According to the study of doping limits (r2SCAN, against HSE06's band edges), orthorhombic CdInPS [#24] has a p-type doping limit relative to the valence band maximum of 0.74 eV and an n-type doping limit (E_CBM − E_F) of -0.496 eV.

At the G0W0@r2SCAN level, Sr2GeSe4 [Ama2] (start: r²SCAN) shows a min. E_g^dir (G0W0, r2SCAN start) of 3.33 eV and a r2SCAN-based G0W0 direct–fundamental gap difference of 0.00 eV. In the lab, Sr2GeSe4 (Ama2) shows a band gap of 2.0 eV (optical).